First-principles data

Task: estimate the hybrid DFT (HSE06) result for Na2VO2N (C222_1).
Answer: computed band gap 2.94 eV

Q: What does DFT (r2SCAN) give for RbTlI2Br2 (I4mm)?
A: The static dielectric constant is 12.8.

Task: estimate the DFT (r2SCAN) result for Sr2BiVO6 (Cmc2_1).
Answer: formation energy -2.69 eV per atom

Q: What does DFT (r2SCAN) give for LuNi2Pb (Fm-3m)?
A: The density is 12.45 g/cm³, the energy above competing phases is 109 meV/atom, the cohesive energy is 4.37 eV/atom and the states at Fermi level is 0.56 per eV per atom.

Task: estimate the r2SCAN+rVV10 result for Ag2BaSiTe4 (I-42m).
Answer: volume 31.5 Å³ per atom

Task: estimate the DFT (r2SCAN) result for SrCaPb (Pnma).
Answer: magnetic moment 0.00 μB per atom

Q: What does DFT (r2SCAN) give for LiPdBe2 (F-43m)?
A: The magnetic moment is 0.00 μB per atom.

Q: What does DFT (r2SCAN) give for La7Pt3 (P6_3mc)?
A: The magnetic moment is 0.00 μB per atom.

Task: estimate the r2SCAN+rVV10 result for SrCrMoS4 (Pm).
Answer: largest atomic moment 2.65 μB, magnetisation 0.00 T and lead of parallel spins over the best other order -76 meV per magnetic atom

Task: estimate the DFT (r2SCAN) result for NaMgPt (F-43m).
Answer: density 6.16 g/cm³, cohesive energy 3.04 eV/atom and states at Fermi level 0.475 per eV per atom

Q: What does r2SCAN+rVV10 give for Bi(HF2)F4 (P-1)?
A: The computed least direct gap is 3.37 eV.

Task: estimate the DFT-PBEsol result for HfSe (P6_3/mmc).
Answer: phonon-limited resistivity at 300 K 24.2 μΩ cm

Task: estimate the DFT (r2SCAN) result for alpha-gallium nitride (remark: without LO-TO splitting).
Answer: highest zone-center phonon 696 cm⁻¹
Experimentally, it has a highest zone-centre phonon of 692 cm⁻¹ (300 K, inelastic x-ray scattering).

Task: estimate the DFT (r2SCAN) result for TlHCO2 (thallium formate) (C2/c).
Answer: formation energy -0.92 eV per atom

Task: estimate the r2SCAN+rVV10 result for BiCdSe2I (C2/m).
Answer: volume 29.1 Å³ per atom
When BiCdSe2I (C2/m) is measured, the volume is 29.18 Å³/atom (293 K, diffraction).

Q: What does hybrid DFT (HSE06) give for rock-salt rubidium hydride?
A: The computed least direct gap is 3.91 eV, the density is 2.63 g/cm³ and the energy above competing phases is -75 meV/atom.
In experiments on it, the optical gap is 4.91 eV (at an unstated temperature, by optical transmission) and the density is 2.6 g/cm³ (cubic, 298 K).